tetragonal RuMoGeSi₃ in P4mm, No. 99 was studied in DFT (r2SCAN), where its calculated E_g equals 0.00 eV. Within DFT (PBEsol), cubic CoAl (cobalt aluminide) in P2₁3, No. 198 is found to have a cell volume per atom of 11.7 Å^3/atom. Within DFT (PBE), tetragonal HfNb₂CN₂ in I4mm, No. 107 is found to have a cell volume per atom of 11.3 Å^3/atom. tetragonal HgBrI in P4̄m2, No. 115 was studied in PET-OMAD-S+D3(BJ) (machine-learned potential), where its shear modulus (VRH average) equals 5.76 GPa, its polycrystalline Young's modulus (Hill) equals 15.82 GPa, its elastic constant C11 equals 36.93 GPa, its elastic constant C12 equals 11.95 GPa, its elastic constant C13 equals 18.21 GPa and its elastic constant C33 equals 20.99 GPa. Within DFT (PBEsol), monoclinic GeSiN₂O in Cm, No. 8 (ε = +2.4% along [001], all other strain components zero) is found to have an average distance from each atom to its closest neighbor of 1.717 angstrom, a shortest bond length from Si to its first coordination sphere of 1.640 angstrom and a longest Si bond length in the first coordination shell of 1.750 angstrom. Within PBE+D3(BJ), trigonal ordered SbTe₀.₅Se₀.₅ in P3m1, No. 156 is found to have a cell volume per atom of 28.9 Å^3/atom. Within HSE06@PBE, trigonal In₂Ge₂O₅ in P3̄m1, No. 164 (fixed Lu₂Ge₂O₅ cell) is found to have a calculated min. direct gap of 1.337 eV. Within DFT (PBEsol), KLaHf2O6 in I-42m is found to have a min. optical phonon freq. at Γ (imag. as negative) of -90.73 1/cm. epsilon-Fe2N-type ditungsten carbide (-1.5% (0001) biaxial strain) was studied in DFT (r2SCAN), where its length of lattice vector a equals 5.156 angstrom, its c equals 4.824 angstrom, its crystal density equals 17.03 g/cm^3, its average distance from each atom to its closest neighbor equals 2.091 angstrom, its shortest bond length from W to its first coordination sphere equals 2.085 angstrom and its longest W bond length in the first coordination shell equals 2.110 angstrom. As measured, unstrained W2C (phase not stated) has a density of 17.3 g/cm³. As measured, unstrained W2C (ε-Fe2N type, P-31m) has a = 5.184, c = 4.721 Å (powder, quenched from 2370-2670 K, neutron diffraction). cubic hafnium niobium carbide (Hf₃NbC₄) in Pm3̄m, No. 221 was studied in DFT (PBEsol) (remark: doubtful), where its DOS at the Fermi level equals 0.201 states/eV per atom. Within DFT (PBEsol), RuTi in Pm-3m (on the lattice of RuAl) is found to have an elastic constant C44 of 117.0 GPa, a ν (Hill average) of 0.302, a longitudinal sound velocity v_l (polycrystalline) of 7.283 km s⁻¹, a transverse wave speed c_T in a polycrystalline solid of 3.879 km s⁻¹ and an elastic Debye temperature θ_D of 545.6 K. Within AM05, monoclinic Li₃Ni₂SbO₆ in C2/m, No. 12 (fixed Li₃Zn₂SbO₆ cell) is found to have a largest atomic spin magnetic moment of 1.520 Bohr magnetons. Measurements on unstrained Li3Ni2SbO6 (C2/m) find an ordered moment of 1.62 μB (for Ni, low-temperature neutron powder diffraction). tetragonal As₄PI in P4mm, No. 99 was studied in optB88-vdW, where its cell volume per atom equals 24.9 Å^3/atom. Within DFT (PBE), tetragonal Ti₅C₂N₃ in I4/mmm, No. 139 is found to have a heat of formation of -1.46 eV atom⁻¹. A two-dimensional structure of Be₂SnSe₆O was studied in HSE06@PBE, where its calculated min. direct gap equals 2.283 eV. Within DFT (PBEsol), TiPt3Si4 in Pm (-2.25% biaxial strain in the (001) plane, other dimensions held) is found to have a DOS within ~0.2 eV of E_F of 0.557 states/eV per atom, an elastic strain energy of 20.05 meV per atom and an average in-plane normal stress (+ tensile, − compressive) of -9.912 GPa.